Computed values

Crystal, Symmetry, Case, Theory, Remark, Result, experiment
α-cristobalite SiO2, P41212, -, PBEsol, without LO-TO splitting, highest phonon wavenumber at q = 0 (without LO–TO splitting) 1185 cm^-1, "highest zone-centre phonon = 1196 cm⁻¹ (powder, infrared spectroscopy)"
Co₃Cu₂ intermetallic, C2/m, -, PBEsol, -, theoretical band gap 0.0 eV, -
ordered HgS₀.₅Se₀.₅, P6₃mc, -, PBEsol, -, stiffness matrix element C44 12.16 GPa; Voigt-Reuss-Hill Poisson ratio ν_VRH 0.378; longitudinal acoustic velocity (polycrystalline average) 3.088 km s⁻¹; polycrystalline shear wave velocity 1.369 km s⁻¹; elastic-constant Debye temperature T_D 152.9 K, -
scandium nitride ScN, P-6m2, -, PBE, -, energy difference ΔE vs. the rock salt (B1) structure 516.8 meV per atom, -
magnesium zinc oxide MgZn₂O₃, Cm, (001)-plane biaxial strain: +1.6%, LDA, -, longest O–neighbour distance in the first coordination sphere 1.977 Å; (001) out-of-plane strain -1.909 %, -
scandium tantalum oxide ScTaO₄, Cmmm, -, PBEsol, -, polycrystalline shear wave velocity 3.747 km s⁻¹; elastic-constant Debye temperature T_D 546.6 K, -
Ti₂Pt₃S₂Se₈, P-3m1, -, GFN1-xTB (tight binding), -, frequency of the lowest Γ-point optical mode (negative values denote imaginary frequencies) -72.50 cm^-1, -
hexagonal perovskite CsMgCl₃, -, "(0001)-plane biaxial strain: -3.6%, cell clamped out of plane", r2SCAN+D3(BJ), -, theoretical direct band gap 6.140 eV, unstrained CsMgCl3 (P63/mmc): band gap = 8.5 eV
CsPbI₂Br, Pmmm, relaxed from Pmmm, SCAN, -, theoretical band gap 2.4 eV, -
HgZnCl4, -, "sheet, +0.75% uniaxial strain in its plane, at right angles to a shortest lattice vector", revPBE, -, electron affinity 4.9 eV, -
NbSSe, P-6m2, uniaxially strained by -3% along [0001], LDA, -, theoretical band gap 0.0 eV, -
TiMo₃Se₃Te₅, P3m1, (0001)-plane biaxial strain: +3%, rev-vdW-DF2, -, "near-Fermi-level density of states (DOS, window half-width ≈ 0.4 eV) 0.267 states/eV per atom; average in-plane stress (tensile positive) 4.180 GPa", -
KI, -, sheet, r2SCAN, -, VBM depth below vacuum 6.0 eV, -
Cs2CuInBr6, Fm-3m, -, SevenNet-0 (machine-learned potential), without LO-TO splitting, highest phonon wavenumber at q = 0 (without LO–TO splitting) 144 cm^-1, -
YPdSn intermetallic, F-43m, -, MACE-MPA-0 (machine-learned potential), -, atomic volume 25 Å³/atom, -
sodium lithium niobium oxide NaLiNb₂O₆, R3, uniaxially strained by +3% along [0001], r2SCAN, -, theoretical direct band gap 3.716 eV, -
hafnium zirconium niobium oxide HfZr₂NbO₈, Pmm2, -, PBEsol, -, length of lattice vector a 3.564 Å; b 3.564 Å; c-axis length 10.21 Å; ρ 7.446 g/cm^3; ⟨d_NN⟩ 2.062 Å, -
alpha-BeCl₂, Ibam, (001)-plane biaxial strain: +3.6%, PBEsol+D3, -, average electron effective mass 0.37 m_0, -
Ti4C3, R-3m, +1.5% biaxial strain in the (10-10) plane, PBEsol, -, "near-Fermi-level density of states (DOS, window half-width ≈ 0.2 eV) 0.751 states/eV per atom; energy relative to the unstrained structure 2.585 meV per atom; average in-plane stress (tensile positive) 2.154 GPa", -
PtNi₃Ge₂Si₂, Pm, (100)-plane biaxial strain: +1.5%, PBE, -, "near-Fermi-level density of states (DOS, window half-width ≈ 0.2 eV) 0.353 states/eV per atom; energy relative to the unstrained structure 3.973 meV per atom; average in-plane stress (tensile positive) 3.041 GPa", -
CdAs₂SnS₆, -, "sheet, same cell size and shape as CdP₂SnS₆", PBE, -, VBM depth below vacuum 5.5 eV, -
sodium lanthanum tin oxide NaLaSn₂O₆, Fm-3m, at 12 GPa, PBE, -, bulk elastic modulus 207 GPa, -
potassium silver oxide KAgO, I4/mmm, -, PBEsol, -, ρ 4.172 g/cm^3; ⟨d_NN⟩ 2.245 Å; length of lattice vector a 9.760 Å; c-axis length 5.447 Å; average K-site bond length (4 nearest neighbors) 2.700 Å, "a = 9.925, c = 5.458 Å; KAgO (tetragonal, I-4): density = 4.04 g/cm³ (X-ray density)"
ordered In₀.₇₅Ga₀.₂₅Se, Pm, uniaxially strained by -1.2% along [100], HSE06@PBE, -, theoretical direct band gap 1.039 eV, -
alpha-Zr, P6₃/mmc, -, TPSS, -, theoretical band gap 0.0 eV, "band gap = 0 eV (a metal, no gap)"
barium zirconium tin oxide Ba₂ZrSnO₆, P4/mmm, -, SevenNet-l3i5 (machine-learned potential), without LO-TO splitting, highest phonon wavenumber at q = 0 (without LO–TO splitting) 725 cm^-1, -
WReS₃Se, P3m1, -, r2SCAN, -, "near-Fermi-level density of states (DOS, window half-width ≈ 0.2 eV) 0.344 states/eV per atom; spin polarization around the Fermi energy 67.91 %; largest local magnetic moment (spin contribution) 0.759 μ_B", -
AlBN₂, P3m1, (0001)-plane biaxial strain: -4.5%, PBEsol, -, static relative permittivity 9, -
ordered GaP₀.₂As₀.₈, R3m, (0001)-plane biaxial strain: -1%, PBE, -, atomic volume 23 Å³/atom, -
PtPdGeSi, Pmc2₁, uniaxially strained by +1.6% along [001], revPBE, -, "near-Fermi-level density of states (DOS, window half-width ≈ 0.2 eV) 0.245 states/eV per atom", -
potassium magnesium cobalt fluoride K₂MgCoF₆, P4/mmm, -, PBE+U, -, magnetic moment 0.0 Bohr magnetons per atom, -
TaNbO5, Pmm2, +1.8% shear strain between [010] and [100], PBE0@PBE, -, theoretical direct band gap 5.229 eV, -